Calculated properties

crystal & space group & system & experimental value & functional & remark & volume [Å³/atom] \\
\hline
W3SnSe6Te2 & P-6m2 & - & - & optB88-vdW & - & 24 \\
IrCo3GeSi3 & R3 & at 6 GPa & - & SevenNet-l3i5 (machine-learned potential) & - & 12 \\
MoSe8TaW2 & Pmm2 & - & - & r2SCAN+rVV10 & - & 21 \\
NaNiVO4 & Cmcm & - & - & DFT-PBEsol & - & 11 \\
GeMgO2 & Amm2 & - & - & PET-OMat-S (machine-learned potential) & - & 12 \\
niobium tetratelluride & P4/mcc & - & volume = 28.88 Å³/atom (diffraction) & PW91 & - & 30 \\
Hf4CN3 & C2/m & started as C2/m (form 1) & - & PET-MAD-S 1.6 (machine-learned potential) & - & 12 \\
Ga2GdNi & Cmmm & - & - & PET-OMat-S (machine-learned potential) & - & 19 \\
La2Pd3Pt3 & P-4m2 & - & - & PET-OMAD-S (machine-learned potential) & - & 18 \\
isoferroplatinum (FePt3) & - & - & volume = 14.42 Å³/atom (diffraction) & PET-OMat-S (machine-learned potential) & not the ground state & 15 \\
Be2Ir4GaAl & R-3m & -1.6% biaxial strain in the (0001) plane & - & PET-OMat-S (machine-learned potential) & - & 12 \\
HfS4Sn & P2/m & - & - & PET-MAD-S 1.6+D3(BJ) (machine-learned potential) & - & 23 \\
Co3Fe2Ni3 & Pmmm & - & - & EAM (force field) & - & 11 \\
α-manganese sesquioxide & Ia-3 & - & volume = 10.45 Å³/atom (diffraction) & DFT-PBEsol & - & 10 \\
PtSe6Sn2 & P-3m1 & at 4.5 gigapascals & - & PET-OMat-S+D3(BJ) (machine-learned potential) & - & 21 \\
α-lithium aluminum oxide & - & - & LiAlO2 (P41212): volume = 10.52 Å³/atom (diffraction) & DFT-PBEsol & - & 8 \\
AsNb8P7 & C2 & uniaxial strain ε = +1.5% along [100] & - & MACE-MPA-0 (machine-learned potential) & - & 16 \\
CdTe3Zn2 & C2221 & +1.5% equibiaxial strain in (100) & - & DFT (r2SCAN) & - & 31 \\
molybdenum monocarbide & P63/mmc & - & - & MACE-MPA-0 (machine-learned potential) & - & 10 \\
AsFMgZn & P3m1 & at 6 gigapascals & - & CHGNet 0.3.0 (machine-learned potential) & - & 19 \\
CdHgTe2 & P3m1 & - & - & PET-OMat-S (machine-learned potential) & - & 37 \\
AlBiCa2O6 & Fm-3m & - & - & DFT (r2SCAN) & - & 12 \\
boron phosphide & P63/mmc & - & BP (F-43m): volume = 11.68 Å³/atom (diffraction) & DFT-PBEsol & - & 10 \\
Al11Ti3W2 & P4mm & uniaxial strain ε = -2.4% along [110] & - & EAM (force field) & - & 17 \\
dicalcium ruthenate & Cmce & -1% equibiaxial strain in (001) & unstrained Ca2RuO4 (Pbca): volume = 12.69 Å³/atom (diffraction) & DFT (r2SCAN) & - & 12 \\
Ru2WVO8 & Cmmm & - & - & DFT-PBEsol & - & 10 \\
tungsten ditelluride & R3m & - & - & rVV10 & - & 27 \\
hexagonal close-packed zinc & - & - & volume = 15.21 Å³/atom (diffraction) & DFT (LDA) & - & 13 \\
Co2NiRu & P4/mmm & at 6 gigapascals & - & DFT-PBE & - & 12 \\
Ga3In5Pt4 & P-43m & - & - & DFT-PBEsol & - & 20 \\
zinc telluride & P63mc & - & ZnTe (F-43m): volume = 28.22 Å³/atom (diffraction) & Stillinger-Weber (force field) & - & 28 \\
rock-salt GaN & Fm-3m & - & GaN (P63mc): volume = 11.52 Å³/atom (diffraction) & PBE+D3 & - & 10 \\